First-principles data

LDA gives the (11-20) surface of Zr2CN (R-3m) (9.8 Å film) (remark: doubtful: it includes the strain energy of another functional's geometry) a surface energy γ of 3.38 J m⁻².

rev-vdW-DF2 predicts that the (11-20) CuNbO3 surface (R-3c) (thickness t = 10.3 Å) has an electron affinity χ of 4.92 eV.

PBEsol predicts that a neutral Ba vacancy in Ba3Sr (P63/mmc) (24-atom cell) has a DOS near E_F (about ±0.4 eV) of 1.688 states/eV per atom.

r2SCAN+D3(BJ) gives a substitutional silicon impurity at the gallium site (next to 1 In, 2 S and 1 Se) in In2Ga4Se3S3 (Cm) (12.5% Si doping) a lattice constant a of 19.44 Å, a b-axis lattice constant of 3.789 Å, a c of 8.276 Å, a mean dopant-site bond length (CN = 4) of 2.329 Å and a relative change in volume per atom of -0.187 %.

SCAN predicts that the (010) ordered Hf0.5Ti0.5O2 surface (P21/m) (thickness t = 5.5 Å) (remark: doubtful: the cell's symmetry or starting geometry may have kept it from a lower structure) has an electron affinity χ of 3.72 eV.

r2SCAN gives Pb substituting for Nb (3-fold site) in Ta2NbN3 (P3) (1 in 6) a DOS near E_F (about ±0.4 eV) of 0.141 states/eV per atom.

PBEsol gives NiMg (Pm-3m) a DOS near E_F (about ±0.4 eV) of 0.482 states/eV per atom.

HSE06@PBE gives the (11-20) surface of NaNbO3 (R3c) (11.0 Å film) an electron affinity χ of 3.25 eV.

r2SCAN+rVV10 gives the (110) Y2Sc2InN5 surface (I4/mmm) (thickness t = 4.7 Å) an electron affinity χ of 2.83 eV.

PBE0@PBE gives a 2D sheet of α-GeSe (3-layer-thick film) a calculated band gap E_g of 2.02 eV. Experiment gives GeSe (Pnma) a band gap of 1.26 eV (nanostructure, 4 layers, diffuse reflectance).

rSCAN predicts that a substitutional hafnium impurity at the tantalum site in CaTaFe4 (F-43m) (1 out of 4) (remark: doubtful: it includes the strain energy of another functional's geometry) has a substitution energy E_sub of -0.61 eV.

r2SCAN+D3(BJ) gives a neutral selenium vacancy defect in beta-AuSe (C2/m) (36-atom supercell) a DOS near E_F (about ±0.4 eV) of 0.201 states/eV per atom.

rSCAN predicts that a neutral W vacancy in TaWCN (Pmm2) (32-atom cell, from the pure elements) (remark: doubtful: it includes the strain energy of another functional's geometry) has a defect formation energy of 4.14 eV.

r2SCAN predicts that Sr2Pt2Cd (Immm) has a DOS near E_F (about ±0.2 eV) of 0.422 states/eV per atom.

r2SCAN+rVV10 gives GeIn2Te4 (R-3m) a volume per atom of 30.2 Å³ per atom.

PBE gives a neutral silicon vacancy defect in C54-TiSi2 (36-atom supercell) a DOS near E_F (about ±0.4 eV) of 0.455 states/eV per atom.